At the r²SCAN level, SrRuTeO$_6$ (space group P312) shows a net magnetic moment μ of 0.2 Bohr magnetons per atom.
At the DFT-LDA level, iron tetranitride (FeN$_4$) (space group P-1) (-3% biaxial strain in the (001) plane) shows a net magnetic moment μ of 0.0 Bohr magnetons per atom.
At the r²SCAN+rVV10 level, FeGa (space group P6/mmm) shows a net magnetic moment μ of 1.0 Bohr magnetons per atom.
According to GGA-PBEsol, quaternary Heusler CrFeCoGa (space group F-43m) (remark: doubtful) has a net magnetic moment μ of 0.5 Bohr magnetons per atom. Measurements on it find a saturation moment per atom of 0.5175 μB (cubic quaternary Heusler, LiMgPdSn type, 8 K, magnetisation isotherm).
According to GGA-PBEsol, tetragonal Mn$_3$Ga (+1% uniaxial strain along [001]) has a net magnetic moment μ of 0.4 Bohr magnetons per atom. Experimentally, unstrained Mn3Ga (D022, I4/mmm) has a saturation moment per atom of 0.26 μB.
At the GGA-PBEsol level, CoNi$_3$ (space group R-3m) (+1.6% biaxial strain in the (0001) plane) shows a net magnetic moment μ of 0.9 Bohr magnetons per atom. Experiment gives unstrained Co0.25Ni0.75 (alloy, Fm-3m) a saturation moment per atom of 0.89 μB.
According to GGA-PBEsol, Ni$_6$AgSb (space group P-6m2) has a net magnetic moment μ of 0.1 Bohr magnetons per atom.
At the GGA-PBEsol level, Sr$_3$Fe$_2$O$_5$ (space group Immm) (at 6 GPa) shows a net magnetic moment μ of 0.5 Bohr magnetons per atom.
At the GGA-PBEsol level, HfAl$_2$Mn$_3$ (space group P4/mmm) (+1.8% shear strain between [100] and [001]) (remark: doubtful: it relaxed to a cell whose proportions differ from the given one's by over 8%) shows a net magnetic moment μ of 0.8 Bohr magnetons per atom.
According to r²SCAN+D3(BJ)-ATM, Mg$_2$Sc$_2$MoWO$_8$ (space group C2/m) (at 5 GPa) (remark: not the ground state) has a net magnetic moment μ of 0.0 Bohr magnetons per atom.
According to rVV10+SOC, Ni5Au (space group P4/mmm) has a net magnetic moment μ of 0.5 Bohr magnetons per atom.
At the r²SCAN level, TiRuNiAl (space group F-43m) (on the lattice of TiRuRhAl) shows a net magnetic moment μ of 0.2 Bohr magnetons per atom.
At the r²SCAN+SOC level, Cu2NiSiO4 (space group P2/m) (+1.6% uniaxial strain along [001]) shows a net magnetic moment μ of 0.2 Bohr magnetons per atom.
According to LDA (VWN), Fe$_2$In$_3$ (space group P-3m1) has a net magnetic moment μ of 0.9 Bohr magnetons per atom.
According to GGA-PBEsol, CsCl-type NiMn (+3% uniaxial strain along [001]) has a net magnetic moment μ of 2.2 Bohr magnetons per atom.
At the r²SCAN level, AlB2-type chromium diboride (+1.5% shear strain between [1-100] and [11-20]) shows a net magnetic moment μ of 0.7 Bohr magnetons per atom.